{"compound": "Pb2HgS2Cl2", "space_group": "C2/m", "system": "+3% biaxial strain in the (001) plane, other dimensions held", "method": "GGA-PBEsol", "theoretical band gap [eV]": 1.9}
{"compound": "cubic titanium aluminum carbide (Ti₆Al₂C)", "space_group": "#225", "method": "MACE-MPA-0 (machine-learned potential)", "atomic volume [Å³/atom]": 15}
{"compound": "monoclinic intermetallic TiTa₂Mo₄", "space_group": "#12", "method": "WC", "average DOS within approximately ±0.2 eV of the Fermi level [states/eV per atom]": 0.738}
{"compound": "cubic methane (CH₄)", "space_group": "#217", "system": "at a pressure of 1 GPa", "method": "LDA", "CBM effective mass [m₀]": 0.63}
{"compound": "orthorhombic SnPtS₂Te₂", "space_group": "#44", "system": "+1% axial strain in the [010] direction", "method": "GGA-PBEsol", "average DOS within approximately ±0.4 eV of the Fermi level [states/eV per atom]": 0.291, "strain energy per atom [meV per atom]": 0.288, "longitudinal stress in uniaxial tension (+) or compression (−) [GPa]": 0.386}
{"compound": "monoclinic Ti₆C₅S", "space_group": "#12", "method": "r²SCAN", "density [g/cm³]": 4.782, "average nearest-neighbor distance ⟨d_NN⟩ [Å]": 2.127, "a-axis lattice constant [Å]": 5.457, "b-axis lattice constant [Å]": 9.435, "c-axis lattice parameter [Å]": 5.436, "angle between the a and c axes of the conventional cell [°]": 109.7}
{"compound": "cubic lanthanum disilicate (La₂Si₂O₇)", "space_group": "#227", "method": "GGA-PBEsol", "formation energy per atom [eV/atom]": -3.0}
{"compound": "tetragonal lutetium zirconium titanium germanide (LuZr₄TiGe₄)", "space_group": "#83", "method": "revTPSS", "remark": "doubtful: it includes the strain energy of another functional's geometry", "formation energy per atom [eV/atom]": -0.9}
{"compound": "tetragonal strontium manganese zinc arsenide (SrMnZnAs)", "space_group": "#129", "method": "MACE-MPA-0 (machine-learned potential)", "atomic volume [Å³/atom]": 21}
{"compound": "hexagonal Hf₄MgN₂S", "space_group": "#187", "method": "GGA-PBEsol", "formation energy per atom [eV/atom]": -1.4}
{"compound": "tetragonal USbBi", "space_group": "#129", "system": "biaxial ε_∥ = +3.6%, (100) plane", "method": "r²SCAN", "remark": "doubtful: the cells may be in different spin or electronic states, so their differences needn't come from the stated change", "atomic volume [Å³/atom]": 31}
{"compound": "monoclinic magnesium mercury oxide (MgHg₇O₈)", "space_group": "#8", "method": "r²SCAN", "atomic volume [Å³/atom]": 16}
{"compound": "rhombohedral SbAlO₃", "space_group": "#160", "method": "LDA", "m_h* (harmonic average over directions) [m₀]": 1.308}
{"compound": "orthorhombic indium gallium aluminum phosphide (InGa₂Al₂P₅)", "space_group": "#20", "method": "SevenNet-l3i5 (machine-learned potential)", "longitudinal wave speed c_L in a polycrystal [km s⁻¹]": 5.901, "isotropic aggregate V_S [km s⁻¹]": 3.301, "Θ_D (elastic) [K]": 391.2}
{"compound": "BeHg3TeSe3", "space_group": "Cm", "method": "r²SCAN", "remark": "doubtful: so small a gap may close between the k-points", "theoretical band gap [eV]": 0.1}
{"compound": "trigonal lead strontium tantalum oxide (Pb₃SrTa₂O₉)", "space_group": "#164", "method": "HSE", "atomic volume [Å³/atom]": 16}
{"compound": "orthorhombic intermetallic VFe₂Sn₃", "space_group": "#65", "method": "PET-OMat-S (machine-learned potential)", "remark": "without LO-TO splitting", "highest phonon wavenumber at q = 0 (without LO–TO splitting) [1/cm]": 290}
{"compound": "trigonal thallium nickel aluminum fluoride (TlNiAlF₆)", "space_group": "#149", "system": "+3.6% equibiaxial strain in (0001), other strain components zero", "method": "HSE", "CBM effective mass [m₀]": 4.70}
{"compound": "spinel cadmium indate", "system": "at a pressure of 12 GPa", "method": "GGA-PBEsol", "theoretical direct band gap [eV]": 1.307}
{"compound": "monoclinic cadmium mercury zinc telluride (CdHgZn₂Te₄)", "space_group": "#8", "system": "biaxial ε_∥ = +1%, (001) plane", "method": "HSE06@PBE", "theoretical band gap [eV]": 1.0}
{"compound": "orthorhombic calcium copper indium sulfide (CaCu₃InS₄)", "space_group": "#40", "method": "GGA-PBEsol", "optical absorption threshold at 10 per micron [eV]": 1.816, "power reflection coefficient at 589 nm [%]": 32.40, "real part of the complex refractive index at 589 nm": 3.511, "imaginary refractive index (589 nm)": 0.652, "real part of the complex refractive index at 193 nm": 2.002, "imaginary refractive index (193 nm)": 1.804}
{"compound": "Rh3Co4Ni", "space_group": "Pm", "system": "+2.25% shear strain between [100] and [010]", "method": "GGA-PBEsol", "average DOS within approximately ±0.2 eV of the Fermi level [states/eV per atom]": 1.439, "spin polarization ratio near the Fermi energy [%]": -16.74, "largest local spin magnetic moment μ_spin [Bohr magnetons]": 1.758, "strain energy per atom [meV per atom]": 1.226, "shear stress [GPa]": 1.537}
{"compound": "orthorhombic Ba₂HfOS₃", "space_group": "#71", "system": "biaxial ε_∥ = -1%, (001) plane", "method": "HSE", "theoretical direct band gap [eV]": 2.563, "strain energy per atom [meV per atom]": 3.320, "direction-averaged in-plane stress σ_ip (positive for tension) [GPa]": -2.108}
{"compound": "Fe4C3O", "space_group": "R-3m", "method": "GGA-PBEsol", "atomic volume [Å³/atom]": 8}
{"compound": "trigonal intermetallic Ti₃Rh₂Cu", "space_group": "#164", "method": "r²SCAN", "theoretical band gap [eV]": 0.0}
{"compound": "orthorhombic chromium disilicide (CrSi₂)", "space_group": "#70", "method": "HSE", "a-axis lattice constant [Å]": 4.319, "b-axis lattice constant [Å]": 7.529, "c-axis lattice parameter [Å]": 8.400, "density [g/cm³]": 5.261, "average nearest-neighbor distance ⟨d_NN⟩ [Å]": 2.441, "d_min(Cr–first shell) [Å]": 2.441, "experiment": "CrSi2 (P6222): density = 4.93 g/cm³ (298 K, experimental, not X-ray)"}
{"compound": "trigonal In₃B₃N₄P₂", "space_group": "#156", "method": "r2SCAN+rVV10", "average DOS within approximately ±0.4 eV of the Fermi level [states/eV per atom]": 0.118}
{"compound": "Ni9InSn2", "space_group": "P4/mmm", "method": "r²SCAN", "total magnetic moment per atom [Bohr magnetons per atom]": 0.1}
{"compound": "monoclinic tantalum niobium palladium sulfide (TaNbPdS₆)", "space_group": "#8", "method": "r2SCAN+rVV10", "formation energy per atom [eV/atom]": -1.1}
{"compound": "TiCo2", "space_group": "I41/amd", "method": "LDA", "remark": "doubtful", "largest local spin magnetic moment μ_spin [Bohr magnetons]": 0.001}
{"compound": "triclinic C₇H₃ClN₂O₂", "space_group": "#2", "system": "+0.8% axial strain in the [010] direction", "method": "HSE06+D3", "a-axis lattice constant [Å]": 7.155, "b-axis lattice constant [Å]": 7.753, "c-axis lattice parameter [Å]": 7.720, "density [g/cm³]": 1.593, "average nearest-neighbor distance ⟨d_NN⟩ [Å]": 1.222, "d_min(O–first shell) [Å]": 1.221, "experiment": "C7H3ClN2O2 (P-1): a = 7.226, b = 7.761, c = 7.797 Å (single crystal, 294 K, single-crystal X-ray diffraction, on the paper's own axes)"}
{"compound": "CoNi3Ag4", "space_group": "R3m", "method": "GGA-PBEsol", "total magnetic moment per atom [Bohr magnetons per atom]": 0.4}